We ran r2SCAN on As substituting for Se (site 2 of 3) in a sheet of PtSSe (1 in 9) and found that its substitutional energy is 1.16 eV.

We ran HISS on Nb substituting for Pd in TiPd2 in I4/mmm (1 in 18) and found that its D(E) averaged from about 0.4 eV below to about 0.4 eV above E_F is 0.470 states/eV per atom.

We ran PET-MAD-S 1.6 (machine-learned potential) on Cu2SiTe3 in Cm and found that its VRH shear modulus G is 24.11 GPa, its Young's modulus (Voigt–Reuss–Hill average) is 63.29 GPa, its Poisson's ratio ν_H in the Hill approximation is 0.312, its longitudinal wave velocity of the polycrystalline aggregate is 3.938 km/s, its polycrystalline shear wave velocity is 2.057 km/s and its θ_D from the mean sound velocity is 230.9 K.

We ran HSEsol on GaAl2PSb2(010) surface in No. 8 (10.5 Å film) and found that its ionisation energy is 5.43 eV.

When Cs4RbCuSb2 in No. 166 is calculated with HSE06, the D_calc is 4.268 g/cm³, the mean nearest-neighbour distance is 3.370 Å, the lattice parameter a is 6.479 Å, the length of lattice vector c is 29.67 Å, the average distance from Cs to its 8 nearest neighbors is 3.985 Å and the average distance from Rb to its 8 nearest neighbors is 4.042 Å.

When Mg2SnZnO4 in No. 6 is calculated with HSE06, the calculated widest DOS gap near the Fermi level E_F is 2.147 eV and the calculated E_gap (HOMO-LUMO) is 2.147 eV.

We ran HSE06 on Ta7Rh6(10-11) surface in No. 166 (13.3 Å film) and found that its vacuum work function is 4.24 eV.

When L10 FeNi is calculated with PBEsol, the mean atomic volume is 10.9 Å^3/atom. As measured, FeNi (P4/mmm) has a volume of 11.49 Å³/atom (diffraction).